First-principles data

Formula & Symmetry & System & Functional & Remark & Result & expt. \\
\hline
K$_{2}$TaNbO$_{6}$ & Fm$\bar{3}$m, no. 225 & - & MS2 & - & volume 12.9 Å³ per atom & - \\
MnFeO$_{2}$ & I4$_{1}$/amd, no. 141 & - & PBE & - & lattice constant a 4.331 Å; lattice constant c 8.937 Å; density 5.658 g/cm³; mean distance to the nearest neighbour 2.166 Å & - \\
ZnGaPS & R3m, no. 160 & -1.5% biaxial strain in the (0001) plane, other dimensions held & WC & - & energy relative to the unstrained cell 5.671 meV/atom; mean in-plane stress, positive in tension -3.183 GPa & - \\
AlCu & R$\bar{3}$m, no. 166 & - & WC & - & density of states within about 0.2 eV of the Fermi level 0.330 states/eV per atom; mean Fermi velocity 9.209 10⁵ m/s & - \\
BaClBr & P4/nmm, no. 129 & - & MACE-MPA-0 (machine-learned potential) & - & volume 34.0 Å³ per atom & - \\
Ge$_{2}$V$_{2}$Te$_{5}$ & P$\bar{3}$m1, no. 164 & on the lattice of Ge2Sb2Te5 & HSE06 & - & net moment 0.45 μB per atom & - \\
HgZnSe2 & P3m1 & +3% shear strain between [11-20] and [1-100] & PBEsol & - & energy relative to the unstrained cell 1.161 meV/atom; shear stress 0.502 GPa & - \\
LuTa$_{3}$O$_{9}$ & P2$_{1}$/m, no. 11 & -0.75% biaxial strain in the (100) plane & PBEsol & doubtful & mean electron mass 1.07 electron masses & - \\
Ge$_{3}$C & P2/m, no. 10 & +1.2% biaxial strain in the (001) plane & r2SCAN & - & volume 17.8 Å³ per atom & - \\
Hg$_{5}$Zn$_{3}$S$_{7}$Se & P3m1, no. 156 & - & PBE & - & volume 24.8 Å³ per atom & - \\
BTiN2Cl & I-4m2 & - & PBEsol & - & mean electron mass 1.52 electron masses & - \\
SnMgSSe & Pmm2, no. 25 & on the lattice of PbMgSSe & TASK & - & mean electron mass 0.49 electron masses & - \\
calcite-type GaBO$_{3}$ & - & - & PBEsol & - & bulk modulus 202 GPa & - \\
Li$_{5}$NCl$_{2}$ & R$\bar{3}$m, no. 166 & at 6 GPa & PBEsol & - & volume 11.8 Å³ per atom & - \\
edgarbaileyite (Hg$_{6}$Si$_{2}$O$_{7}$) & - & -1% biaxial strain in the (010) plane & PBEsol & - & volume 16.8 Å³ per atom & unstrained Hg6Si2O7 (C2/m): volume 16.74 Å³/atom (diffraction) \\
TiTaNbN$_{3}$ & C2/m, no. 12 & - & r2SCAN & - & volume 10.3 Å³ per atom & - \\
PbSn$_{4}$Se$_{5}$ & I4/mmm, no. 139 & +0.75% uniaxial strain along [100] & vdW-DF-C09 & - & energy relative to the unstrained cell 0.220 meV/atom; uniaxial stress, positive in tension 0.420 GPa & - \\
TiMo3Ru4 & Cmmm & - & BLYP & doubtful: it includes the strain energy of another functional's geometry & energy of formation -0.16 eV per atom & - \\
InGa$_{2}$Sb$_{3}$ & Imm2, no. 44 & - & r2SCAN & - & volume 30.9 Å³ per atom & - \\
Ni & Fm$\bar{3}$m, no. 225 & - & PBEsol & doubtful & density 9.401 g/cm³ & density 8.902 g/cm³ (cubic close-packed, 298 K) \\
A15 Cr$_{3}$Si & - & - & PET-OMat-S (machine-learned potential) & - & energy of formation -0.34 eV per atom & formation enthalpy -30 kcal/mol (298 K) \\
SbSeS & C2/m, no. 12 & at 1.5 GPa & PBEsol+D3(BJ) & - & calculated band gap 0.44 eV & - \\
HfSiO$_{4}$ & P2, no. 3 & - & PBEsol & without LO-TO splitting & top optical phonon 1068 cm⁻¹ & HfSiO4 (I41/amd): highest zone-centre phonon 1022 cm⁻¹ (powder, Raman spectroscopy) \\
K$_{4}$PbI$_{6}$ & Pbam, no. 55 & - & PBEsol & - & mean electron mass 0.81 electron masses & - \\
Fe & Fm$\bar{3}$m, no. 225 & +4.5% biaxial strain in the (110) plane, other dimensions held & PBEsol & - & calculated band gap 0.00 eV & unstrained Fe (Im-3m): band gap 0 eV (a metal, no gap) \\
SnWO$_{5}$ & Pmn2$_{1}$, no. 31 & at 9 GPa & r2SCAN & - & volume 13.4 Å³ per atom & - \\
cubic Ba$_{2}$BiTaO$_{6}$ & - & - & PBEsol & - & calculated band gap 2.51 eV & Ba2BiTaO6 (R-3): band gap 3.2 eV (film, 40 nm, optical absorption) \\
Ca$_{2}$AuAs & Fm$\bar{3}$m, no. 225 & +3% biaxial strain in the (110) plane & PBE & - & energy relative to the unstrained cell 12.00 meV/atom; mean in-plane stress, positive in tension 2.498 GPa & - \\
Zn$_{7}$S$_{5}$Se$_{2}$ & I$\bar{4}$m2, no. 119 & - & SevenNet-l3i5+D3(BJ) (machine-learned potential) & - & volume 20.4 Å³ per atom & - \\
ZrTe$_{2}$ & P$\bar{3}$m1, no. 164 & - & PBE+D3(BJ) & - & lattice constant a 3.866 Å; lattice constant c 6.518 Å; density 6.820 g/cm³; mean distance to the nearest neighbour 2.881 Å; shortest distance from Te to its first shell of neighbours 2.881 Å; longest distance from Te to its first shell of neighbours 2.881 Å & a = 3.952, c = 6.66 Å (hexagonal), density 6.38 g/cm³ \\
HoOs$_{2}$Ge$_{2}$ & I4/mmm, no. 139 & - & MACE-MPA-0 (machine-learned potential) & - & volume 18.0 Å³ per atom & - \\
Sn$_{6}$C$_{5}$ & C2/m, no. 12 & - & PBE+D3 & - & volume 15.8 Å³ per atom & - \\